First-principles data

## AgYPd2 (space group P4/mmm)
TM results
density of states N(E) averaged over approximately EF ± 0.2 eV: 0.340 states/eV per atom
average band velocity magnitude at EF: 5.270 10⁵ m/s

## B3AsPSb (space group Cm)
DFT (PBEsol) results
cell volume per atom: 14.1 Å3/atom

## TaFeCoSi (space group F-43m)
HISS results
calculated band gap: 0.00 eV

## Pb3Sn2S4Se (space group R3m, no. 160)
PET-OMAD-S (machine-learned potential) results
lowest optical phonon frequency at Γ (imaginary shown as negative): 32.18 cm-1

## YTi2N3 (space group I4/mmm, no. 139), on the lattice of YZr2N3
rev-vdW-DF2 results
density of states N(E) averaged over approximately EF ± 0.2 eV: 0.478 states/eV per atom

## ZrPb2 (space group P2_1/m, no. 11)
OFR2 results
cell volume per atom: 24.8 Å3/atom

## MgPdZn2 (space group P4/mmm, no. 123)
r2SCAN meta-GGA results
density of states N(E) averaged over approximately EF ± 0.2 eV: 0.277 states/eV per atom
average band velocity magnitude at EF: 11.43 10⁵ m/s
isotropically averaged Drude plasma energy: 8.492 eV
Drude ħω_p (ab-plane component): 8.879 eV
Drude plasma energy ħω_p along the c axis: 7.659 eV
direction-averaged resistivity scaling figure of merit (ρ0λ): 8.382 10⁻¹⁶ Ω m²

## RbAuS2 (space group P4/mbm, no. 127)
HSE06 hybrid DFT results
calculated band gap: 2.16 eV

## ZrMoRu (space group I4mm, no. 107), on the lattice of ZrTaRu
DFT (PBEsol) results
basal-plane ρλ: 8.233 10⁻¹⁶ Ω m²
(ρλ)_c: 10.94 10⁻¹⁶ Ω m²

## 2H-tungsten diselenide
rVV10 results
calculated band gap: 0.92 eV
experiment: band gap = 1.3 eV (2H, time-resolved ARPES)

## RbKO2 (space group C2/c, no. 15), +2.25% uniaxial strain along [001]
PET-MAD-S 1.6+D3(BJ) (machine-learned potential) results
cell volume per atom: 20.1 Å3/atom

## Ru3ZnSiGe (space group I4/mmm, no. 139)
MACE-MPA-0 (machine-learned potential) results
bulk modulus B0: 210 GPa

## Hf2Nb5 (space group R-3m, no. 166)
SevenNet-l3i5 (machine-learned potential) results
remark: doubtful: it relaxed to a cell whose proportions differ from the given one's by over 8%; without LO-TO splitting
ω_max(Γ): 206 cm-1

## Sn2SiGe5 (space group Cm), +1% biaxial strain in the (001) plane
DFT (PBEsol) results
E_strain: 1.706 meV per atom
half-trace of the in-plane stress tensor (compression negative): 1.115 GPa

## Ga3AlN4 (space group R3m, no. 160), +0.8% uniaxial strain along [11-20]
HSE06 hybrid DFT results
lowest optical phonon frequency at Γ (imaginary shown as negative): 107.9 cm-1

## SrZnCdF6 (space group P312, no. 149), +1% biaxial strain in the (0001) plane
AM05 results
calculated minimum vertical band gap: 4.584 eV

## AgAlSnTe4 (space group I-4)
r2SCAN+rVV10 results
remark: doubtful: it includes the strain energy of another functional's geometry
ΔHf: -0.30 eV per atom

## ScPdGa5 (space group P4/mmm)
HISS results
cell volume per atom: 17.1 Å3/atom

## TiVC (space group I4_1md, no. 109)
r2SCAN meta-GGA results
ΔHf: -0.63 eV per atom

## CrMoNi8 (space group P4/m, no. 83)
DFT (PBEsol) results
vL (polycrystal): 6.486 km s⁻¹
polycrystalline transverse sound velocity: 3.405 km s⁻¹
Debye temperature ΘD from the average sound velocity: 512.5 K

## Ba2GaSbO6 (space group Fm-3m)
r2SCAN meta-GGA results
remark: doubtful
average ε∞: 4.555
static refractive index n(0) averaged over directions: 2.134

## ScPdIn5 (space group P4/mmm, no. 123)
DFT (PBEsol) results
electrical resistivity at 300 K: 16.7 uOhm cm

## NaGdSe2 (space group R-3m, no. 166)
MACE-MPA-0 (machine-learned potential) results
remark: without LO-TO splitting
ω_max(Γ): 171 cm-1

## Ca2ZnSSe2 (space group Cmc2_1, no. 36)
HSE06 hybrid DFT results
calculated minimum vertical band gap: 3.327 eV